| crystal | symmetry | method | volume [A^3/atom] | measured |
|---|---|---|---|---|
| Mg₃Ni₂ | P4₂/mnm, no. 136 | r2SCAN | 15.8 | - |
| SrHgTe₂ | P3m1, no. 156 | r²SCAN+rVV10 | 36.7 | - |
| CsTi₂Nb₄Sb₆ | C2/m, no. 12 | r²SCAN+rVV10 | 26.0 | - |
| Ba₁₀CuB₅N₁₂ | I-42m, no. 121 | r2SCAN | 19.9 | - |
| Mn₃Al₄Si₃ | Im-3m, no. 229 | r2SCAN | 15.0 | - |
| Ti₆TaRu₇ | R-3, no. 148 | r2SCAN | 14.6 | - |
| Mg₂₃ZnSb₄As₄N₈ | Amm2, no. 38 | r2SCAN | 15.6 | - |
| InAl2P3 | Cmc21 | r2SCAN | 22.1 | - |
| AlSi₁₂C₁₂NH | P3m1, no. 156 | r²SCAN+rVV10 | 10.3 | - |
| Cs₃ZnF₅ | I4/mcm, no. 140 | r2SCAN | 22.2 | - |
| ScNi3Al2 | P-3m1 | r2SCAN | 13.0 | - |
| Hf₄N₅ | C2/m, no. 12 | r2SCAN | 12.7 | - |
| LiCa₂IBr₂ClF | P2₁/m, no. 11 | r²SCAN+rVV10 | 25.2 | - |
| SrB6O10 | P21 | r2SCAN | 8.1 | - |
| PbLa₂Sb₂Te₃ | P4/nmm, no. 129 | r²SCAN+rVV10 | 31.6 | - |
| Gd₈Si₄O₁₉ | P2₁, no. 4 | r2SCAN | 13.3 | - |
| NaLiSr₂Th₂Cu₅Si₅ | R3m, no. 160 | r²SCAN+rVV10 | 20.3 | - |
| KSr₁₆Bi₇Sc₇IO₄₈ | P-1, no. 2 | HSE06 | 13.9 | - |
| Rb₄MgCl₆ | R-3c, no. 167 | r²SCAN+rVV10 | 30.2 | - |
| copper tantalum telluride | P-43m, no. 215 | r2SCAN | 26.5 | - |
| K2Sr8Te9 | P4/nmm | vdW-DF-cx | 36.8 | - |
| Mg₃HfBe₂B₂₆ | P-1, no. 2 | r²SCAN+rVV10 | 8.3 | - |
| Li₄Al₂SbTe₂I₃ | P-4m2, no. 115 | r²SCAN+rVV10 | 30.5 | - |
| CaCu5-type SrCu₅ | - | r2SCAN | 15.7 | volume 16.21 Å³/atom (diffraction) |
| YGa₂Al | P-3m1, no. 164 | r2SCAN | 19.2 | - |
| Na₂CuVO₄ | Pc, no. 7 | r2SCAN | 13.3 | - |
| Na₂NbSbO₆ | P2₁/c, no. 14 | r2SCAN | 11.6 | - |
| Ba₂₃ZnSb₈(BO₃)₈ | P3m1, no. 156 | HSEsol | 23.9 | - |
| Rh₅AgSn₂ | Pbam, no. 55 | r2SCAN | 15.6 | - |
| ScMgBi₂ | P-3m1, no. 164 | r²SCAN+rVV10 | 27.3 | - |
| HfTaWC₃ | P6₃mc, no. 186 | r2SCAN | 11.2 | - |
| OsPt₂Sb₂As₂Te₂ | Pca2₁, no. 29 | r²SCAN+rVV10 | 20.9 | - |